DFT results

* TiCdCu2S4 (I-42m, tetragonal): HISS+SOC calculated VBM–CBM gap 2.20 eV
* Al2Ga4BAs7 (R3m, rhombohedral), lattice fixed to that of Ga4Al2BP7: MS-B86bl calculated VBM–CBM gap 0.51 eV
* chalcopyrite copper indium diselenide (I-42d, tetragonal): HSE calculated VBM–CBM gap 0.76 eV; vs experimental value: band gap = 1.04 eV (298 K)
* SnPb2CaTe4 (P4/mmm, tetragonal): HSE calculated VBM–CBM gap 1.09 eV
* Au3FrS2 (P-3m1, trigonal): HSE calculated VBM–CBM gap 2.98 eV
* chalcopyrite AGS, -1.5% biaxial strain parallel to (001): HSE calculated VBM–CBM gap 2.25 eV; vs experimental value: unstrained AgGaS2 (chalcopyrite, I-42d): band gap = 2.64 eV (298 K, direct)
* pyrite-type zinc peroxide, -4.5% (001) biaxial strain, out-of-plane dimension fixed: HSE calculated VBM–CBM gap 4.55 eV; vs experimental value: ZnO2 (Pa-3): band gap = 4.5 eV (nanostructure, optical measurement)
* BiInSe2 (R3m, rhombohedral): HSE calculated VBM–CBM gap 0.81 eV
* CClF3 (Cmc21): DD-r²SCANH calculated VBM–CBM gap 12.33 eV
* La2PtTe (R-3m): AM05 calculated VBM–CBM gap 0.00 eV
* AlAu4Hf (Cmmm, orthorhombic): HSE calculated VBM–CBM gap 0.00 eV
* CaS2 (I4/mcm): r²SCAN calculated VBM–CBM gap 1.51 eV